First-principles data

Mo2SSe3 [P-3m1], +1.5% biaxial strain in the (0001) plane by rVV10 -> V/N 21 Å3/atom
CdSbAlS4 [I-4], at 6 GPa by GGA-PBE -> V/N 22 Å3/atom
alpha-beryllium dichloride [Ibam] by r2SCAN+D3(BJ) -> V/N 22 Å3/atom; vs experiment: volume 22.58 Å³/atom (diffraction)
Sr3Hf2NbO9 [P4/mmm] by GGA-PBEsol -> V/N 14 Å3/atom
Cu2AuIn [F-43m] by PBEsol+D3(BJ) -> V/N 15 Å3/atom
CaCdCo4O8 [F-43m], -1% biaxial strain in the (001) plane by GGA-PBE -> V/N 11 Å3/atom
Sc2AlB3N6 [P-6] by PBE+D3(BJ) -> V/N 12 Å3/atom
LaBiTi2O6 [P4/mmm], at 4 GPa by GGA-PBEsol -> V/N 12 Å3/atom
ZnCl2 [P42/nmc] by DFT-LDA -> V/N 21 Å3/atom; vs experiment: ZnCl2 (P21/c): volume 25.33 Å³/atom (diffraction)
EuIn2Al2 [Imm2] by SevenNet-l3i5 (machine-learned potential) -> V/N 25 Å3/atom
ZrRuC [P-62m], (11-20) in-plane biaxial strain of -2.4% by PET-OMat-S (machine-learned potential) -> V/N 12 Å3/atom
CoAg [P-6m2], (11-20) in-plane biaxial strain of -3% by GGA-PBEsol -> V/N 13 Å3/atom
LiMnAs [P4/nmm] by rSCAN -> V/N 18 Å3/atom; vs experiment: volume 18.72 Å³/atom (diffraction)
YSc2B2N5 [Immm] by SevenNet-0 (machine-learned potential) -> V/N 11 Å3/atom
KSbSe2 [P2/c], +4.5% [001] uniaxial strain by GGA-PBE -> V/N 35 Å3/atom; vs experiment: unstrained KSbSe2 (P-1): volume 30.48 Å³/atom (diffraction)
cubic antiperovskite Ca3BiN by PBEsol+D3(BJ) -> V/N 22 Å3/atom; vs experiment: volume 23.36 Å³/atom (diffraction)
ordered PbZr0.5Ti0.5O3 [P4mm] by GGA-PBEsol -> V/N 13 Å3/atom
ordered Ga0.5Al0.5P0.5Sb0.5 [Pmm2] by GGA-PBEsol -> V/N 24 Å3/atom
WTaCN [Pm] by SevenNet-0 (machine-learned potential) -> V/N 11 Å3/atom
In4AsN3 [P-43m] by PET-MAD-S 1.6 (machine-learned potential) -> V/N 18 Å3/atom
CdMnZnS3 [Imm2] by DFT-LDA (remark: not the ground state) -> V/N 21 Å3/atom
NaCl-type copper monochloride by GFN1-xTB (tight binding) -> V/N 17 Å3/atom; vs experiment: CuCl (P63mc): volume 21.25 Å³/atom (diffraction)
PdSb [F-43m] by RPBE -> V/N 28 Å3/atom; vs experiment: PdSb (P63/mmc): volume 20.10 Å³/atom (diffraction)
TiRuO3 [R3c], at 2.5 GPa by r²SCAN -> V/N 10 Å3/atom